Computed values

Q: What does HSE give for rhombohedral ditin trisulfide (Sn₂S₃) (R3̄m)?
A: The mean density of states in a window of roughly ±0.2 eV centred on EF is 0.199 states/eV per atom.

Task: estimate the GGA-PBEsol result for rhombohedral Cl₆CsNa₂Rh (R3̄) (under 6 GPa) (remark: without LO-TO splitting).
Answer: highest-frequency Γ mode without LO–TO splitting 355 cm^-1

Task: estimate the HSE result for monoclinic NbTa₄W (C2/m) ((010) plane strained biaxially by -0.8%).
Answer: average volume per atom 18 Å³/atom

Q: What does r²SCAN give for MgZn3S2Te2 (C2)?
A: The density ρ is 4.544 g/cm³, the mean distance to the closest neighbouring atom is 2.442 Å, the lattice parameter a is 12.93 Å, the lattice parameter b is 5.819 Å, the unit cell dimension c is 5.842 Å and the interaxial angle β in the conventional cell is 116.1 deg.

Q: What does SCAN+rVV10 give for tetragonal InMg₂NbRh₄ (P4/mmm)?
A: The average volume per atom is 15 Å³/atom.

Q: What does BLYP give for tetragonal GeKMgO₄Rb (I4̄)?
A: The orientationally averaged electronic relative permittivity εr,∞ is 2.768, the long-wavelength index of refraction (isotropic average) is 1.664 and the signed birefringence (nε − nω) is -0.013.

Task: estimate the GGA-PBEsol result for tetragonal AlMnRu (P4/nmm).
Answer: mean density of states in a window of roughly ±0.2 eV centred on EF 1.063 states/eV per atom, arithmetic mean of the Voigt and Reuss shear moduli 131.4 GPa, Young's modulus (Voigt–Reuss–Hill average) 332.9 GPa, elastic constant C11 385.7 GPa, elastic constant C12 142.5 GPa and elastic constant C13 197.0 GPa

Q: What does HSE give for cubic cobalt distannide (CoSn₂) (Fm3̄m) ((001) plane strained biaxially by -0.5%)?
A: The mean density of states in a window of roughly ±0.2 eV centred on EF is 0.403 states/eV per atom, the mean magnitude of the group velocity on the Fermi surface is 8.058 10⁵ m/s, the E_strain is 0.553 meV per atom and the mean in-plane stress (negative in compression) is -0.959 GPa.

Task: estimate the MACE-MPA-0 (machine-learned potential) result for orthorhombic Cd₂S₃SeZn₂ (Cmm2).
Answer: bulk modulus 56 GPa

Q: What does HSE06+D3 give for monoclinic hafnium(IV) bromide (HfBr₄) (P2/c)?
A: The density ρ is 4.808 g/cm³, the mean distance to the closest neighbouring atom is 2.522 Å, the lattice parameter a is 6.842 Å, the lattice parameter b is 8.034 Å, the unit cell dimension c is 6.569 Å and the interaxial angle β in the conventional cell is 107.7 deg.
In experiments on HfBr4 (cubic, Pa-3), the density is 5.09 g/cm³ (theoretical density from lattice).

Task: estimate the OFR2 result for PtNiSe4 (P2/m).
Answer: mean density of states in a window of roughly ±0.2 eV centred on EF 0.420 states/eV per atom

Q: What does MS-PBEl give for tetragonal Au₂BaCdGa (I4̄m2)?
A: The formation energy is -0.6 eV/atom.

Q: What does vdW-DF-C09 give for rhombohedral P₂STe₂ (R3̄m)?
A: The average volume per atom is 23 Å³/atom.

Q: What does r²SCAN give for tetragonal potassium azide (KN₃) (P4/mmm)?
A: The me* is 0.71 m0.

Task: estimate the r2SCAN+D3(BJ)-ATM result for monoclinic hafnium dioxide.
Answer: formation energy -3.8 eV/atom
Experimentally, it has a formation enthalpy of -1144.7 kJ/mol (monoclinic, 298 K).

Q: What does PET-OMAD-S (machine-learned potential) give for alpha-SnS (Pnma) (remark: doubtful: it relaxed to a cell whose proportions differ from the given one's by over 8%)?
A: The average volume per atom is 23 Å³/atom.
In experiments on SnS (Pnma), the volume is 24.31 Å³/atom (diffraction).